SrPbAsBr (space group #25), at the lattice parameters of SrPbAsI; HSE06@PBE; calculated smallest direct gap 1.606 eV
MgH4O2Cl2 (space group C2/m); DFT-PBE; calculated smallest direct gap 5.436 eV
BaAlGeH (space group #156), -2.25% uniaxial strain parallel to [0001]; PBE0@PBE; calculated smallest direct gap 2.145 eV
rock-salt BaO (space group #225); HSE06@PBE; calculated smallest direct gap 3.380 eV [experiment: smallest direct gap = 3.98 eV (NaCl type, single crystal, 2 K, direct gap at X point)]
BiAs3SeTe5 (space group Cm); HSE06+D3(BJ)-ATM (remark: doubtful: the step to a band edge, which was taken from another method's bands, may not hold here); calculated smallest direct gap 0.563 eV
Zn2SnGeO6 (space group R3); DFT-PBE; calculated smallest direct gap 1.157 eV
hexagonal ZnTe (space group #186); HSE06@PBE; calculated smallest direct gap 2.246 eV [experiment: ZnTe (P63mc): band gap = 2.3 eV (nanostructure, micro-photoluminescence of single nanowires at room temperature)]
LiOH (space group P4/nmm); PBE0; calculated smallest direct gap 6.890 eV
Sb4Se3S3 (space group #31), biaxial ε∥ = -0.8%, (010) plane; PBE0@PBE; calculated smallest direct gap 1.974 eV [experiment: Sb4Se3S3 (alloy, Pnma): band gap = 1.33 eV (nanostructure, optical absorption)]
3C-SiC (space group #216); DFT-PBEsol; calculated smallest direct gap 4.443 eV [experiment: smallest direct gap = 6.0 eV (3C, 298 K)]
Rb3HI2 (space group #123); HSE06@PBE; calculated smallest direct gap 4.245 eV
BaPbZr2O6 (space group P4/mmm); DFT-HSE06; calculated smallest direct gap 4.745 eV